DFT results

We ran PET-MAD-S 1.6 (machine-learned potential) on MoW2Ta2 (space group I4mm, No. 107) and found that its incompressibility is 187 GPa. We ran PBE+D3(BJ) on LiC (space group Immm, No. 71) and found that its computed minimum direct energy gap is 3.502 eV. When a neutral O vacancy defect (site 7 of 8) in Ti3ZrO8 (space group Pm, No. 6) (24-atom supercell, referenced to the pure elements) is calculated with DFT (PBEsol), the formation enthalpy is 6.02 eV. When a (100)-oriented slab of stannic oxide (thickness t ≈ 11 Å) is calculated with DFT (r2SCAN), the valence band maximum below the vacuum level is 7.57 eV. When Li2Cs2Br3Cl (space group P4mm, No. 99) is calculated with revPBE+D3(BJ), the volume per atom is 32.7 Å^3/atom. When Se substituting for Cl in alpha-BeCl2 (space group Ibam) (1 in 20) is calculated with r2SCAN+D3(BJ), the total spin moment ms of the cell is 1 Bohr magnetons and the largest on-site spin moment is 0.380 Bohr magnetons. We ran optB88-vdW on an atomically thin sheet of SnZrTe4 (space group P2/m, No. 10) (N = 2 layers) and found that its computed electronic band gap is 0.00 eV. When a neutral Au vacancy defect (next to 7 In and 1 Sb) in In3Au2Sb (space group R3m, No. 160) (24-atom supercell, +2% in-plane biaxial strain, (0001)-oriented in the ordered crystal's frame) is calculated with optB88-vdW (remark: doubtful), the near-Fermi-level density of states (DOS, window half-width ≈ 0.4 eV) is 0.371 states/eV per atom. When neutral antisite Pt on the Si sublattice in PtHfSi (space group Pnma, No. 62) (24-atom supercell, referenced to the pure elements) is calculated with DFT (PBEsol) (remark: doubtful: it includes the strain energy of another functional's geometry), the formation enthalpy is 1.57 eV. When the (11-20) VNbN2 surface (space group P3m1, No. 156) (6.1 Å slab) is calculated with WC (remark: doubtful: it includes the strain energy of another functional's geometry), the surface energy σ is 1.75 J/m2. When the (11-20) surface of ZnSiSb2 (space group R3m) (10.7 Å film) is calculated with optB88-vdW (remark: doubtful), the work function φ is 4.71 eV. We ran HSE06@PBE on ZnMgO2 (space group P3m1, No. 156) and found that its computed max. energy gap near EF is 3.086 eV and its computed gap between the highest occupied and lowest unoccupied levels is 3.086 eV. When ZnMgO2 (alloy, P63mc) is measured, the band gap is 4.5 eV (film). When Hf2NiCu (space group Amm2) is calculated with CHGNet 0.3.0 (machine-learned potential) (remark: doubtful: it relaxed to a cell whose proportions differ from the given one's by over 8%), the volume per atom is 16.6 Å^3/atom. When half-Heusler lanthanum platinum bismuthide (space group F-43m, No. 216) is calculated with WC, the computed electronic band gap is 0.00 eV. When Cd3HgZn4Se8 (space group R3m) is calculated with Stillinger-Weber (force field), the elastic constant C44 is 22.78 GPa, the highest Γ-point phonon frequency of the simulation cell is 317.6 cm^-1, the energy relative to the composition-weighted average of CdZnSe2 and HgZnSe2 in their R3m forms is 0.095 meV per atom, the ν_VRH is 0.298, the vL (polycrystal) is 4.061 km/s and the polycrystalline shear wave velocity is 2.180 km/s. We ran MACE-MPA-0 (machine-learned potential) on Ti3CN2 (space group P21/m, No. 11) and found that its volume per atom is 9.7 Å^3/atom.